We ran MACE-MPA-0 (machine-learned potential) on rhombohedral In4Al3N2Sb5 (R3m) and found that its lowest zone-centre optic mode frequency (negative when imaginary) is -139.6 cm-1.
When tetragonal Ag2AlBS4 (I-4) (+1.5% biaxial strain in the (001) plane) is calculated with PBEsol, the lowest zone-centre optic mode frequency (negative when imaginary) is 33.65 cm-1, the average high-frequency dielectric constant is 7.018, the long-wavelength index of refraction (isotropic average) is 2.649 and the signed birefringence (n_ε − n_ω) is -0.129.
We ran PET-MAD-S 1.6 (machine-learned potential) on monoclinic Li2PbGeS3Se (Cm) and found that its lowest zone-centre optic mode frequency (negative when imaginary) is -31.41 cm-1.
We ran HSE06 on HfTiMoPt (P4mm) and found that its lowest zone-centre optic mode frequency (negative when imaginary) is 83.37 cm-1.
When cubic KPbIrH6 (F-43m) is calculated with SevenNet-0 (machine-learned potential), the lowest zone-centre optic mode frequency (negative when imaginary) is 25.37 cm-1.
We ran r2SCAN on tetragonal ScY4N5 (I4/m) (remark: doubtful: two programs disagree under PBEsol) and found that its lowest zone-centre optic mode frequency (negative when imaginary) is -99.29 cm-1.
We ran PET-OMat-S+D3(BJ) (machine-learned potential) on SbSeI (P63mc) and found that its lowest zone-centre optic mode frequency (negative when imaginary) is 20.73 cm-1, its average κ_L at room temperature is 1.972 W/(m K), its κ_lat ⊥ c at room temperature is 2.708 W/(m K), its c-axis component of the lattice thermal conductivity tensor at room temperature is 0.501 W/(m K) and its orientation-averaged phonon thermal conductivity at room temperature for isotopically pure material is 1.982 W/(m K).
We ran Stillinger-Weber (force field) on Zn3CdSSeTe2 (Cm) and found that its lowest zone-centre optic mode frequency (negative when imaginary) is 98.62 cm-1.
We ran r2SCAN on tetragonal Ag2HgGeS4 (I-42m) (-3% biaxial strain in the (001) plane) and found that its lowest zone-centre optic mode frequency (negative when imaginary) is 20.68 cm-1.
When orthorhombic Si4GeSn3 (Pmm2) (-0.8% biaxial strain in the (010) plane) is calculated with PBEsol, the lowest zone-centre optic mode frequency (negative when imaginary) is 56.53 cm-1.
We ran PBEsol on rhombohedral Ga3AlAs2Sb2 (R3m) (+1% uniaxial strain along [1-100]) and found that its lowest zone-centre optic mode frequency (negative when imaginary) is 38.18 cm-1.
We ran PBEsol on rhombohedral Cd4S3Te (R3m) and found that its lowest zone-centre optic mode frequency (negative when imaginary) is 24.48 cm-1.
Experiment gives InAlP2 (alloy, F-43m) a refractive index of 2.9251 (film, at 1735.21 nm, spectroscopic ellipsometry at 1.735 µm). We ran r2SCAN on tetragonal InAlP2 (P-4m2) (-1.5% biaxial strain in the (100) plane) and found that its lowest zone-centre optic mode frequency (negative when imaginary) is 62.14 cm-1, its average high-frequency dielectric constant is 8.291 and its long-wavelength index of refraction (isotropic average) is 2.880.
When trigonal HfTiSe2Te2 (P3m1) (+1% biaxial strain in the (0001) plane) is calculated with rVV10, the lowest zone-centre optic mode frequency (negative when imaginary) is 22.34 cm-1.
We ran PBEsol on hexagonal AgCuGa2O4 (P-6m2) (-3.6% biaxial strain in the (0001) plane) and found that its lowest zone-centre optic mode frequency (negative when imaginary) is 44.68 cm-1.
We ran HSE06+D3(BJ) on triclinic seleninyl difluoride (SeOF2) (P1) (at 3 GPa) and found that its lowest zone-centre optic mode frequency (negative when imaginary) is 130.1 cm-1.